Computed values

[rev-vdW-DF2] SnWS2Se2 [P-6m2]: average volume per atom = 21.8 Å³/atom
[HSE06] AgCu2I3 [I-4m2]: calculated lowest direct band-gap energy E_dir = 2.526 eV
[PBE] LaPd3Se4 [Pm-3n]: average volume per atom = 22.6 Å³/atom
[PBE] PbSc2B2Se7 [R32]: calculated lowest direct band-gap energy E_dir = 1.902 eV
[CHGNet 0.3.0 (machine-learned potential)] WTiO4 [P-42_1m], biaxial ε∥ = +1.5%, (001) plane (remark: doubtful: it relaxed to a cell whose proportions differ from the given one's by over 8%): strain energy = 1.015 meV/atom, half-trace of the in-plane stress tensor (compression negative) = 1.148 GPa
[PBEsol] AuAg3In4 [P3m1], +2.4% strain along the [0001] axis, no transverse cell relaxation: electronic density of states near the Fermi level (within about 0.2 eV) = 0.316 states/eV per atom, strain energy = 4.076 meV/atom, σ_uniaxial (tensile > 0) = 2.758 GPa
[r2SCAN] cubic NbN: electronic density of states near the Fermi level (within about 0.2 eV) = 0.440 states/eV per atom, avg. Fermi velocity vF = 8.753 10⁵ m/s
[PBEsol] InGa2Al2As5 [Cm], +2% uniaxial strain along [010]: hole eff. mass (directional harmonic avg.) = 0.092 m_e, strain energy = 3.118 meV/atom, σ_uniaxial (tensile > 0) = 1.862 GPa
[PBE] ErCr4Al8 [I4/mmm]: ΔEf = -0.21 eV/atom
[vdW-DF] Cu3BrI2 [Cm], Imm2 order: calculated E_gap = 1.04 eV
[PBE] CaCdPI [Pmm2], at 1 GPa: average volume per atom = 35.9 Å³/atom
[r2SCAN] Hf2MoCN2 [P-3m1]: ΔEf = -1.17 eV/atom
[CHGNet 0.3.0+D3(BJ) (machine-learned potential)] In2Ga2AlN5 [C222_1], ε_[010] = -1%, uniaxial: average volume per atom = 12.8 Å³/atom
[PBE0@PBE] matlockite (PbFCl) [P4/nmm], at 4 GPa: calculated lowest direct band-gap energy E_dir = 5.298 eV [experimental value: PbFCl (P4/nmm) at ambient pressure: band gap = 5.2 eV (single crystal, reflection spectroscopy)]
[PBE] W4S5Se3 [P3m1], -3% biaxial strain in the (0001) plane, other dimensions held: electron effective mass = 0.43 m_e
[PW91] GeSb2Se4, ultrathin sheet (remark: doubtful): ionization potential (IP) = 4.95 eV
[HSEsol] Ta2Mo2O11 [R-3m]: calculated E_gap = 3.93 eV
[SevenNet-l3i5 (machine-learned potential)] RbCeOSe [Pmm2], biaxial ε∥ = +1.2%, (001) plane: average volume per atom = 33.7 Å³/atom
[PET-MAD-S 1.6+D3(BJ) (machine-learned potential)] Y2ScInN4 [C2/m], +1.2% uniaxial strain along [001]: strain energy = 1.525 meV/atom, σ_uniaxial (tensile > 0) = 3.086 GPa
[LDA] ordered PbSi0.5Ge1.5 [Cm], +3.6% strain along the [001] axis, no transverse cell relaxation: electronic density of states near the Fermi level (within about 0.2 eV) = 0.082 states/eV per atom, strain energy = 9.243 meV/atom, σ_uniaxial (tensile > 0) = 3.039 GPa
[LDA] zinc-blende MgSe [F-43m]: low-frequency dielectric constant = 7.2
[LDA] MoSTe [R3m] (remark: doubtful: the gap is so narrow that the bands may be inverted): electron effective mass = 0.58 m_e
[PBE] Ga3Al3N5As [Cm], biaxial ε∥ = +1%, (010) plane: longest Ga bond length in the first coordination shell = 2.071 Å, relative change in the (010) interplanar spacing = -0.862 %
[PBE] In2GeSiO7 [Cm]: minimum optical phonon frequency ω_min at the Γ point (imaginary modes negative) = 95.93 cm^-1, average high-frequency dielectric constant = 3.700, static refractive index n(0) averaged over directions = 1.923
[SevenNet-0+D3(BJ) (machine-learned potential)] MgSc2ZrO6 [P4/mmm]: average volume per atom = 12.4 Å³/atom
[r2SCAN] Cd5Zn3S4Se4 [Cm]: average volume per atom = 24.8 Å³/atom
[optB88-vdW] BiTaSe4 [Cm], biaxial ε∥ = +1%, (100) plane: electronic density of states near the Fermi level (within about 0.2 eV) = 0.348 states/eV per atom, strain energy = 1.744 meV/atom, half-trace of the in-plane stress tensor (compression negative) = 0.973 GPa
[r2SCAN] BiMn2SbO6 [Cmcm]: maximum atom-resolved spin moment = 4.480 μB
[HSE06@PBE] MgZn2O3 [P-3m1], biaxial ε∥ = +4.5%, (0001) plane: calculated E_gap = 3.32 eV [experimental value: MgZn2O3 (alloy, P63mc): band gap = 3.99 eV (film, optical transmission)]
[r2SCAN] Sc3AlGaN5 [Imm2], +1.5% biaxial strain in the (010) plane (remark: without LO-TO splitting): highest optical phonon frequency at Γ = 670 cm^-1
[vdW-DF-cx] GeSi6C7 [R3m], at 4.5 GPa: electronic density of states near the Fermi level (within about 0.4 eV) = 0.205 states/eV per atom
[PBEsol] SnSiGe2 [R3m], -1.2% uniaxial strain along [0001]: electronic density of states near the Fermi level (within about 0.2 eV) = 0.063 states/eV per atom, strain energy = 1.231 meV/atom, σ_uniaxial (tensile > 0) = -1.424 GPa